Simulation summary

CaRh2GeP (100) surface (space group I4mm, No. 107), thickness t = 10.1 Å / PBEsol / E_vac − EF: 4.1 eV
Sc2RhZn (space group Fm-3m, No. 225) / HSE06 / electronic density of states near the Fermi level (within about 0.4 eV): 0.479 states/eV per atom
MgFeAlO4 (space group Imma, No. 74), neutral Al on the Mg site, 28-atom supercell / PBEsol (remark: doubtful) / net spin magnetic moment per cell: 0.001 Bohr magnetons / maximum spin magnetic moment on a single atom: 3.853 Bohr magnetons
beta-SrCN2 (space group R-3m), (10-10) surface, 6.8 Å film / HSE06 / ionisation energy: 5.7 eV
AgCu4Al3 (space group Pmma, No. 51), substitutional Pb on the Ag site, 1 out of 4 / PBEsol / electronic density of states near the Fermi level (within about 0.4 eV): 0.238 states/eV per atom
Rh5CoAl4 (space group P4/mmm, No. 123) / HSE06 / net magnetic moment μ: 0.3 μ_B/atom
MoN2 (11-20) surface (space group P-6m2, No. 187), thickness t = 5.8 Å / HSE06 / computed band-gap energy: 0.0 eV
Ga5P3Se3 (space group Pm), S substituting for Se (2-fold site), 1 in 9 / vdW-DF3-opt1 (remark: doubtful: it includes the strain energy of another functional's geometry) / substitution energy: -0.4 eV
CoO2, substitutional Ni on the Co site in a sheet, 1 out of 12 / r2SCAN / length of lattice vector a: 2.777 angstrom / separation of the outermost nuclei along the surface normal: 1.872 angstrom / mean distance between the dopant and its 6 nearest neighbours: 1.862 angstrom / relative variation of the area per atom: 0.054 %
Y2AgSn (space group P4/mmm, No. 123) / WC / electronic density of states near the Fermi level (within about 0.4 eV): 0.797 states/eV per atom
HfTaAu (100) surface (space group P4/nmm, No. 129), thickness t = 8.6 Å / optB88-vdW / computed band-gap energy: 0.0 eV
GeF2 (space group P212121), Bi substituting for Ge, 1 in 8 / BEEF-vdW (remark: doubtful: it includes the strain energy of another functional's geometry) / substitution energy: 1.1 eV
Hf2AlN MAX phase (space group P63/mmc), neutral H interstitial, 32-atom cell / OFR2 / electronic density of states near the Fermi level (within about 0.4 eV): 0.334 states/eV per atom
Ni6CoPt (space group P-6m2, No. 187) / HSE12s (remark: doubtful: the cell isn't fully relaxed) / computed band-gap energy: 0.0 eV
V6PtIn (space group Pm-3, No. 200), substitutional Pd on the Pt site, 1 out of 4 / HSEsol / electronic density of states near the Fermi level (within about 0.4 eV): 0.742 states/eV per atom
Ni2Si3 (space group P63/mmc, No. 194), substitutional Co on the Ni site, 1 out of 12 / BLYP / electronic density of states near the Fermi level (within about 0.4 eV): 0.289 states/eV per atom
ScRh2Pt (space group P4/mmm, No. 123) / SevenNet-0 (machine-learned potential) / Hill shear modulus: 43.89 GPa / VRH-averaged elastic modulus E: 121.0 GPa / elastic stiffness constant C11: 209.5 GPa / elastic stiffness constant C12: 137.8 GPa / elastic stiffness constant C13: 145.9 GPa / elastic stiffness constant C33: 223.5 GPa
zinc-blende GaP, substitutional Re on the Ga site, 1 out of 16 / PBEsol / substitution energy: 2.5 eV
L12 Fe3Ga / LAK / net magnetic moment μ: 1.9 μ_B/atom
Pb2CdS3 (001) surface (space group Immm, No. 71), thickness t = 12.1 Å / HSEsol / electron affinity χ: 3.1 eV
MgPd2Zn (space group I4/mmm, No. 139), neutral N interstitial, 32-atom supercell / PBEsol / electronic density of states near the Fermi level (within about 0.4 eV): 0.249 states/eV per atom
Zr2In (001) surface (space group C2/m, No. 12), thickness t = 20.7 Å / r2SCAN / surface formation energy: 1.5 J m-2
Nb2TaW6 (space group C2/m, No. 12) / r2SCAN+D3(BJ) / electronic density of states near the Fermi level (within about 0.4 eV): 0.447 states/eV per atom
AlGaSiO5 (space group Cmc21, No. 36) / rev-vdW-DF2 / me*: 0.41 m0
LaVO4 (space group P21/c, No. 14), substitutional As on the O site (site 1 of 4), 1 out of 16 / TASK / computed widest band gap in the vicinity of the Fermi level: 1.257 eV / computed HOMO-LUMO gap: 1.257 eV; vs experimental value: undoped LaVO4 (monoclinic monazite, P21/c): band gap = 3.5 eV (powder)
Ti2AgAl3 (space group R-3m), neutral Al vacancy, 24-atom cell / PBEsol+DMFT / largest lasting magnetic moment of any d shell in the paramagnetic regime: 0.537 Bohr magnetons / maximum equal-time d-shell moment: 1.729 Bohr magnetons
HfPd2Ag (110) surface (space group P4/mmm, No. 123), thickness t = 12.0 Å / HSE06 / E_vac − EF: 4.4 eV
V4CrMo4 (space group C2/m, No. 12) / PBEsol / volume: 14 Å³ per atom
BeCdSSe (space group P3m1) / PET-OMAD-S (machine-learned potential) / Hill shear modulus: 25.18 GPa / VRH-averaged elastic modulus E: 66.60 GPa / elastic stiffness constant C11: 83.00 GPa / elastic stiffness constant C12: 44.71 GPa / elastic stiffness constant C13: 42.49 GPa / elastic stiffness constant C33: 156.6 GPa
ScZr4Se8 (space group R-3m, No. 166), neutral Zr monovacancy (site 1 of 2), 26-atom supercell, referenced to the pure elements / PBEsol / E_form: 2.8 eV
TaCo2Ni, (0001)-oriented film, approximately 12 Å thick, indexed in the unit cell of the ordered structure / r2SCAN / E_vac − EF: 5.0 eV
NbW2S3Te3 (space group Cm, No. 8), substitutional As on the S site (site 2 of 3), 1 out of 9 / HISS / electronic density of states near the Fermi level (within about 0.4 eV): 0.216 states/eV per atom